{"compound": "Ti3NbFe", "space_group": "C2/m", "system": "at 2 GPa", "method": "DFT (PBEsol)", "volume [Å³/atom]": 14.8}
{"compound": "Tl2O", "space_group": "R-3m", "method": "r2SCAN+D3(BJ)", "volume [Å³/atom]": 22.9, "measured": "volume 22.51 Å³/atom (diffraction)"}
{"compound": "SrSc2FeO6", "space_group": "R-3", "method": "DFT (PBEsol)", "formation enthalpy [eV atom⁻¹]": -2.66}
{"compound": "Sc3Ni2Ag", "space_group": "P4/mmm", "system": "(100)-plane biaxial strain: -1.2%", "method": "PET-OMAD-S (machine-learned potential)", "energy relative to the unstrained structure [meV atom⁻¹]": 2.162, "average in-plane stress (tensile positive) [GPa]": -1.720}
{"compound": "TaFe2P2", "space_group": "P-3m1", "method": "PBEsol+DMFT", "maximum PM-phase persistent d-shell moment [μ_B]": 0.294, "max. d-shell μ_inst [μ_B]": 1.675, "QP mass enhancement": 1.300}
{"compound": "CoAgAl5", "space_group": "R3m", "method": "PET-OMat-S (machine-learned potential)", "volume [Å³/atom]": 15.4}
{"compound": "MgZn6S6Se", "space_group": "R3m", "method": "HSE06 hybrid DFT", "volume [Å³/atom]": 20.8}
{"compound": "Y3Ni2MnAl3", "space_group": "P-62m", "method": "PBEsol+SOC", "total magnetic moment per atom [μB/atom]": 0.33}
{"compound": "Ru3AgCo3", "space_group": "R3m", "method": "r2SCAN meta-GGA", "total magnetic moment per atom [μB/atom]": 1.18}
{"compound": "Ga5Al3Se5S3", "space_group": "P3m1", "system": "+1.5% uniaxial strain along [1-100], other dimensions held", "method": "SevenNet-l3i5+D3(BJ) (machine-learned potential)", "energy relative to the unstrained structure [meV atom⁻¹]": 1.443, "σ (uniaxial, tension positive) [GPa]": 1.296}
{"compound": "BaAl2TiO6", "space_group": "R32", "method": "WC", "average electron effective mass [m₀]": 0.98}
{"compound": "C7H6N4Se3", "space_group": "P-1", "method": "r2SCAN+D3(BJ)", "calculated energy band gap [eV]": 1.69}
{"compound": "V6TeSe", "space_group": "P3", "method": "MACE-MPA-0 (machine-learned potential)", "Hill shear modulus [GPa]": 51.93, "modulus of elasticity (Hill average) [GPa]": 138.1, "maximum phonon frequency at Γ (simulation cell) [cm-1]": 168.8, "relative energy E_rel (reference: Pm-3 ordering) [meV atom⁻¹]": -17.58, "isotropic Poisson ratio (VRH)": 0.330, "longitudinal wave velocity of the polycrystalline aggregate [km/s]": 5.162}
{"compound": "CsAuTe", "space_group": "Cmcm", "method": "DFT (PBEsol)", "harmonic average of the effective mass of holes over crystal directions [m₀]": 0.594}
{"compound": "cubic spinel MgMn2O4", "space_group": "Fd-3m", "method": "PBEsol+DMFT", "maximum PM-phase persistent d-shell moment [μ_B]": 3.891, "max. d-shell μ_inst [μ_B]": 3.966}
{"compound": "Ru6CoCu", "space_group": "Pm-3", "method": "r2SCAN meta-GGA", "power reflection coefficient at 589 nm [%]": 67.53, "refractive index n (λ = 589 nm)": 3.003, "refractive index n (λ = 193 nm)": 0.815, "k at 193 nm": 2.388}
{"compound": "BaPdSn2", "space_group": "Cmcm", "method": "HSEsol", "DOS near EF (about ±0.2 eV) [states/eV per atom]": 0.409}
{"compound": "ZrPd5Ga", "space_group": "P4/mmm", "system": "-1% uniaxial strain parallel to [001]", "method": "AM05", "DOS near EF (about ±0.2 eV) [states/eV per atom]": 0.175}
{"compound": "Mn2Fe4CoNi5", "space_group": "Pmm2", "method": "DFT (PBEsol)", "total magnetic moment per atom [μB/atom]": 1.23}
{"compound": "C8H7BrO2", "space_group": "P-1", "system": "+2% biaxial strain in the (001) plane", "method": "r2SCAN+D3(BJ)", "lattice parameter along the a axis [Å]": 7.218, "lattice constant b [Å]": 7.807, "unit cell dimension c [Å]": 7.649, "mass per unit volume [g/cm^3]": 1.864, "mean nearest-neighbour (NN) spacing [Å]": 1.186, "minimum distance from C to its nearest neighbors [Å]": 1.081, "measured": "C8H7BrO2 (P-1): a = 7.11, b = 7.747, c = 7.835 Å (single crystal, 173 K, single-crystal X-ray diffraction, on the paper's own axes)"}
{"compound": "Sc4Mn2Fe2Si3Ge", "space_group": "Pm", "method": "r2SCAN meta-GGA", "lattice parameter along the a axis [Å]": 6.676, "lattice constant b [Å]": 3.826, "unit cell dimension c [Å]": 7.675, "mass per unit volume [g/cm^3]": 4.729, "mean nearest-neighbour (NN) spacing [Å]": 2.572, "cell angle beta (conventional cell) [deg]": 90.31}
{"compound": "V2Cr4C3N3", "space_group": "P3m1", "method": "r2SCAN meta-GGA", "formation enthalpy [eV atom⁻¹]": -0.43}
{"compound": "wolframite NiWO4", "system": "at 2 GPa", "method": "r2SCAN meta-GGA", "volume [Å³/atom]": 10.5, "measured": "NiWO4 (P2/c) at ambient pressure: volume 10.65 Å³/atom (diffraction)"}
{"compound": "C12H4I4O2S4", "space_group": "P-1", "method": "vdW-DF2", "formation enthalpy [eV atom⁻¹]": -0.08}